First-principles data

RhC6N6H3 [P-31m], +1.2% (0001) biaxial strain / rVV10 (remark: doubtful: it relaxed to a cell whose proportions differ from the given one's by over 8%) / hole effective mass (harmonic mean over directions): 3.016 m_e / total energy per atom referenced to zero strain: 0.180 meV/atom / average in-plane stress (tensile positive): 0.169 GPa
LaZrNi2Ge2 [P-3m1] / GGA-PBEsol / formation energy: -0.81 eV per atom
Zr5MoCu2 [I4/mmm] / GGA-PBEsol / average volume per atom: 18.2 Å^3/atom
diamond cubic Si [Fd-3m] / GGA-PBEsol / strong optical absorption onset E_onset at 10 μm⁻¹: 2.542 eV / power reflection coefficient at 589 nm: 41.47 % / n at 589 nm: 4.617 / optical extinction coefficient at a wavelength of 589 nm: 0.000 / n at 193 nm: 0.773 / optical extinction coefficient at a wavelength of 193 nm: 2.603; vs lab value: refractive index 3.4 (rounded)
CaAgAs [I41md] / r²SCAN / bulk modulus B: 60 GPa
GaB2NP2 [P3m1] / r²SCAN / bulk modulus B: 170 GPa
C6H11Cl3O2 [P21/c] / optPBE-vdW / average volume per atom: 10.3 Å^3/atom; vs lab value: volume 10.45 Å³/atom (223 K, diffraction)
Sc2VAsO8 [Amm2], +2.25% biaxial strain in the (001) plane / r²SCAN (remark: doubtful: two programs disagree under PBEsol) / total energy per atom referenced to zero strain: 7.294 meV/atom
Pd5Ag2Te [I4mm] / MS-B86bl / average volume per atom: 16.3 Å^3/atom
CSe2 [Pbcn] / evGW0@r²SCAN / computed smallest valence-to-conduction band gap at the same k-point: 4.944 eV
MgB4 [Pnma], +1.2% biaxial strain in the (001) plane / HSE / electron effective mass: 0.44 m_e
C6F8O4 [P-1], under an applied pressure of 3 GPa / LDA (remark: doubtful) / hole effective mass (harmonic mean over directions): 5.774 m_e
GdOH [R-3m] / HSE / computed bandgap energy: 3.62 eV
Ag2SiO3 [P212121], (001) biaxial strain, ε∥ = +1.5%, ε⊥ = 0 / r²SCAN / hole effective mass (harmonic mean over directions): 2.150 m_e / total energy per atom referenced to zero strain: 3.430 meV/atom / average in-plane stress (tensile positive): 2.996 GPa
Zn3SnHg2S6 [P1] / GGA-PBEsol (remark: doubtful) / hole effective mass (harmonic mean over directions): 1.323 m_e
HfZrTi2Pd2 [I4/mmm], 100% unlike-species pairs, I4/mmm ordering / GGA-PBEsol / N(E) within ~0.4 eV of EF: 0.761 states/eV per atom
C50H48N6Se2 [P-1] / LDA / hole effective mass (harmonic mean over directions): 2.451 m_e
CO2 [Cmce] / BEEF-vdW / bulk modulus B: 10 GPa; vs lab value: CO2 (I, Pa-3): bulk modulus 6.1 GPa
Pd3ZnO6 [Cmmm] / PBEsol+DMFT / max. long-lived d moment (PM state): 0.000 μ_B / maximum instantaneous local moment of a d shell: 0.879 μ_B
RuCoNi2 [Imm2] / PET-OMat-S (machine-learned potential) / softest optical mode frequency at q = 0 (negative if unstable): 142.2 1/cm
NaAgO2 [Cmcm] / SevenNet-l3i5 (machine-learned potential) / bulk modulus B: 37 GPa
HfIrFeB2 [I-4m2] / MACE-MPA-0 (machine-learned potential) / softest optical mode frequency at q = 0 (negative if unstable): 98.52 1/cm
W5Mo4 [I4/mmm], +4.5% uniaxial strain along [110] / EAM (force field) / average volume per atom: 16.2 Å^3/atom
LaCoGaSi [Cmcm] / r²SCAN (remark: without LO-TO splitting) / ω_max(Γ): 298 1/cm
SnCdSe2 [P3m1] / GW (G0W0@HSE06) / computed bandgap energy: 0.98 eV
PdPtTe4 [Pca21] / MACE-MPA-0 (machine-learned potential) / modulus of rigidity (Hill average): 24.31 GPa / Young's modulus (Voigt–Reuss–Hill average): 65.01 GPa / Poisson's ratio from the Hill-averaged bulk and shear moduli: 0.337 / polycrystalline longitudinal sound velocity: 3.323 km s⁻¹ / polycrystalline transverse sound velocity: 1.648 km s⁻¹ / Debye temperature from elastic constants: 188.1 K
Sb2Al5P4As3 [R3m] / TPSS / computed bandgap energy: 0.00 eV
SrTaNO2 [Pmc21], +1% strain applied along the [010] axis / PET-MAD-S 1.6 (machine-learned potential) / total energy per atom referenced to zero strain: 0.780 meV/atom / uniaxial tensile stress (negative in compression): 1.903 GPa
LaOH [F-43m] / PBEsol+U+SOC / electron effective mass: 0.88 m_e
FePt2Pd6 [C2/m] / EAM (force field) / average volume per atom: 14.3 Å^3/atom
CaPb2Hf3O9 [Cmmm] / HSE / computed bandgap energy: 4.28 eV
YPd2Zn3 [P6/mmm] / HSE / N(E) within ~0.2 eV of EF: 0.484 states/eV per atom